Hf3Co2PdSn3 (P-62m) | DFT (r2SCAN) | formation energy: -0.40 eV per atom
Na2Fe3O6 (C2/m) | r²SCAN+U+rVV10 | formation energy: -1.65 eV per atom
CaLuMg2Ni8 (R3m) | DFT (r2SCAN) | formation energy: -0.25 eV per atom
ScCrN2 (C2/m) | r²SCAN+rVV10 | formation energy: -1.58 eV per atom
MnTi2Br6 (C2/m) | r²SCAN+U+rVV10 | formation energy: -1.40 eV per atom
KCoP (P4/nmm) | r²SCAN+rVV10 | formation energy: -0.49 eV per atom
CoSnO3 (R-3) | r²SCAN+U | formation energy: -1.65 eV per atom
PbUTe2O8 (P21/c) | r²SCAN+rVV10 | formation energy: -1.94 eV per atom
RbInTe2 (I4/mcm) | r²SCAN+rVV10 | formation energy: -0.90 eV per atom
Mn5O8 (C2/m) | r²SCAN+U | formation energy: -1.89 eV per atom
LiYZr2O6 (Pca2_1) | DFT (r2SCAN) | formation energy: -3.54 eV per atom
ZrSiTe (P-3m1) | r²SCAN+rVV10 | formation energy: -0.78 eV per atom
Na4Ga2SnO7 (P21) | r²SCANh | formation energy: -1.91 eV per atom
CeFe2Si2 (I4/mmm), no spin | DFT (r2SCAN) | formation energy: -0.46 eV per atom
Au2TcI6 (C2/m) | r²SCAN+rVV10 | formation energy: -0.05 eV per atom
Ti5Co8Be3 (Pm-3m) | DFT (r2SCAN) | formation energy: -0.31 eV per atom
CoFe3O6 (R3) | DFT-PBE | formation energy: -1.18 eV per atom
ZrGeSb (P4/nmm) | DFT-PBE | formation energy: -0.60 eV per atom
CaMnSi (Pnma) | DFT (r2SCAN) | formation energy: -0.48 eV per atom
LiI (Pnma) | DFT-PBE | formation energy: -1.23 eV per atom; vs observed: LiI (Fm-3m): formation enthalpy -1.41 eV/atom (single crystal, 298 K)
CaN (C2/m) | DFT (r2SCAN) | formation energy: -0.86 eV per atom
SrCd2As2 (I4/mmm) | DFT (r2SCAN) | formation energy: -0.64 eV per atom
SrSn3 (Pm-3m) | r²SCAN+rVV10 | formation energy: -0.42 eV per atom
Zr2Ga (I4/mcm) | DFT (r2SCAN) | formation energy: -0.53 eV per atom; vs observed: formation enthalpy -160.2 kJ/mol (powder, high-temperature direct synthesis calorimetry)
Sb6O13 (C2) | DFT (r2SCAN) | formation energy: -1.43 eV per atom; vs observed: Sb6O13 (Fd-3m): formation enthalpy -2806.8 kJ/mol (298 K)
SrPd2AuSi2 (Cmmm) | DFT (r2SCAN) | formation energy: -0.58 eV per atom
RbLuHfO4 (Pnma) | HSEsol | formation energy: -3.22 eV per atom
SiI2 (P-1) | r²SCAN+D4 | formation energy: -0.30 eV per atom
ordered Ge0.5Si0.5O2 (P-42_1m) | r²SCANh | formation energy: -2.38 eV per atom
KNa2TlBr4 (Imma) | r²SCAN+rVV10 | formation energy: -1.59 eV per atom
Li3P7 (R3c) | DFT (r2SCAN) | formation energy: -0.39 eV per atom
Al2Te3 (Cc) | r²SCAN+rVV10 | formation energy: -0.52 eV per atom; vs observed: Al2Te3 (phase not stated): formation enthalpy -76.2 kcal/mol (298 K, calorimetry)